First-principles data

Calculations on the (11-20) surface of Fe3Co2Ni in P3m1 (6.1 Å film) with HISS (remark: not the ground state) yield a largest spin moment on one atom of 3.328 μB.
With r2SCAN+rVV10, we obtain for Co2V2O7 in C2/m a largest spin moment on one atom of 2.588 μB.
Calculations on Ga_Co (next to 9 Co and 3 Pd) in MnFe2Co4Pd2 in P3m1 (6.25% Ga) with PBEsol (remark: doubtful) yield a largest spin moment on one atom of 2.658 μB.
Calculations on K2MnI5 in I4mm with r²SCAN yield a largest spin moment on one atom of 4.117 μB.
With r²SCAN, we obtain for a thin film exposing the (001) face of NiGaO3 (about 9 Å thick ({0001} on the underlying hexagonal axes)) a largest spin moment on one atom of 1.642 μB.
Calculations on Vac_Br^{0} (4-fold site) in Li2FeBr4 in Cmmm (28-atom cell) with r²SCAN (remark: doubtful: the run may have ended in a false, metastable or unconverged electronic or spin state) yield a largest spin moment on one atom of 3.516 μB.
With r2SCAN+rVV10, we obtain for La2MoO5 in I4/m a largest spin moment on one atom of 0.379 μB.
When Cr2Se3 (R-3) is measured, the ordered moment is 2.6 μB (for Cr, 6.5 K, quoted from the magnetic structure study of Adachi et al.). With HSE06, we obtain for Cr2Se3 in P-31c a largest spin moment on one atom of 3.208 μB.
Calculations on Sr3CaIrO6 in R-3c with MS0 yield a largest spin moment on one atom of 0.625 μB.
Measurements on CuRh2O4 (tetragonally distorted spinel, I41/amd) find an ordered moment of 0.56 μB (powder, for Cu, 4 K, neutron scattering). With r²SCAN, we obtain for cubic spinel CuRh2O4 a largest spin moment on one atom of 0.370 μB.
With MS-PBEl, we obtain for the (10-10) surface of LiTl2TiCl6 in P-3m1 (17.8 Å film) a largest spin moment on one atom of 0.892 μB.
With r²SCAN, we obtain for Ca2RuAgO6 in R3 a largest spin moment on one atom of 1.238 μB.